Computed values

formula & space group & method & result & lab value \\
\hline
24R-SiC & - & derived from HSE06, and from the study of doping limits (r2SCAN, against HSE06's band edges) & width of the Fermi-level window between the doping limits 5.08 eV & - \\
Ba$_{10}$V$_{6}$O$_{25}$ & P$\bar{6}$ & HSE06 & net spin moment 0.00 μ_B/atom & - \\
Bi$_{2}$MgO$_{6}$ & P4$_{2}$/mnm & r2SCANh & net spin moment 0.00 μ_B/atom & - \\
CuHgSiPS$_{2}$(010) surface & C222$_{1}$ & r²SCAN & specific surface energy 0.33 J/m² & - \\
Ca$_{5}$Mg$_{4}$Ge$_{4}$ & I4/m & r²SCAN & bulk modulus B$_{0}$ 46 GPa & - \\
MnNi$_{2}$Pt$_{3}$(101) surface & P4/mmm & r²SCAN & specific surface energy 2.29 J/m² & - \\
YZr$_{2}$Mo$_{4}$Ge$_{2}$Si$_{2}$ & Immm & r²SCAN & modulus of rigidity 84 GPa; modulus of elasticity 215 GPa & - \\
CmGa$_{15}$As$_{16}$ & I$\bar{4}$3m & r²SCAN & modulus of rigidity 36 GPa; modulus of elasticity 92 GPa & - \\
Ti$_{3}$GeO$_{8}$ & C2/m & HSE06 & ΔH$_{f}$ -2.81 eV atom⁻¹ & - \\
CoNi & P4/nmm & r²SCAN & maximum magnetic moment on an individual atom 1.97 Bohr magnetons; magnetic polarization J 1.40 T; abs((N_↑ − N_↓)/(N_↑ + N_↓)) at E$_{F}$ 67 %; energy change from FM to the most stable non-FM ordering 35 meV per magnetic atom & Co0.5Ni0.5 (alloy, Fm-3m): saturation moment per atom 1.14 μB; CoNi (alloy, Fm-3m): ordered moment 1.8 μB (for Co, neutron diffuse scattering) \\
LuV$_{30}$C$_{30}$H & R$\bar{3}$ & r²SCAN & volume per atom 9.1 A^3/atom & - \\
KPt2ZnGa2 & P4/nmm & r2SCAN+rVV10 & ΔH$_{f}$ -0.46 eV atom⁻¹ & - \\